{"formula": "Fe4Co5", "sg": "I4/mmm", "xc": "r²SCAN+rVV10", "net spin moment [Bohr magnetons per atom]": 2.32}
{"formula": "BaPtSn3", "sg": "I4mm", "xc": "r2SCAN", "shear modulus [GPa]": 32, "modulus of elasticity [GPa]": 82}
{"formula": "bismuth molybdenum oxide Bi₁₀Mo₃O₂₄", "sg": "C2, monoclinic", "case": "(401) slab", "xc": "r2SCAN", "surface energy γ [J/m²]": 0.54}
{"formula": "NiAuIn", "sg": "Imma", "case": "(011) surface, no spin", "xc": "r2SCAN", "vacuum work function [eV]": 4.33}
{"formula": "lithium aluminum titanium nitride LiAl₇Ti₈N₁₆", "sg": "P1̄, triclinic", "case": "(301) slab", "xc": "r2SCAN", "vacuum work function [eV]": 2.82}
{"formula": "potassium titanium sulfide K₃TiS₃", "sg": "C2/m, monoclinic", "case": "(110) slab", "xc": "r2SCAN", "surface energy γ [J/m²]": 0.30}
{"formula": "Zr-Sn compound Zr₃Sn", "sg": "Pm3̄m, cubic", "xc": "r2SCAN", "formation energy [eV/atom]": -0.39}
{"formula": "mercury zinc sulfide Hg₂ZnS₃", "sg": "Cmc2₁, orthorhombic", "xc": "QSGW", "Eg^dir (QSGW) [eV]": 1.73}
{"formula": "strontium indium oxide Sr₇In₃O₂", "sg": "Cmmm, orthorhombic", "xc": "r2SCAN", "shear modulus [GPa]": 27, "modulus of elasticity [GPa]": 67}
{"formula": "thallium silver telluride TlAgTe", "sg": "I4/m, tetragonal", "xc": "r²SCAN+rVV10", "formation energy [eV/atom]": -0.23, "experimental value": "TlAgTe (Pnma): formation enthalpy = -62.8 kJ/mol (298 K, EMF)"}
{"formula": "molybdenum manganese boride Mo₃MnB₄", "sg": "Pmm2, orthorhombic", "case": "(013) slab", "xc": "r2SCAN", "surface energy γ [J/m²]": 2.87}
{"formula": "calcium zinc germanide Ca₂Zn₃Ge", "sg": "Pmc2₁, orthorhombic", "xc": "r²SCAN+rVV10", "calculated band-gap energy [eV]": 0.00}
{"formula": "magnesium gallium selenide Mg₂Ga₂Se₅", "sg": "P3̄m1, trigonal", "xc": "r2SCAN", "net spin moment [Bohr magnetons per atom]": 0.00}
{"formula": "PbCu₂HgTeSe₃", "sg": "Cm, monoclinic", "xc": "r²SCAN+rVV10", "formation energy [eV/atom]": -0.21}
{"formula": "Ag24CuSb7O32", "sg": "P1", "xc": "r2SCAN", "bulk elastic modulus [GPa]": 95}
{"formula": "L21 Ni₂MnSn", "xc": "r2SCAN", "highest magnetic moment on any atom [Bohr magnetons]": 3.85, "μ_0M_s [T]": 0.95, "spin polarization ratio at the Fermi energy (absolute value) [%]": 23, "FM stabilisation energy against the most favourable competing order [meV per magnetic atom]": 83, "experimental value": "saturation magnetisation = 0.754 T (full Heusler, approximate value)"}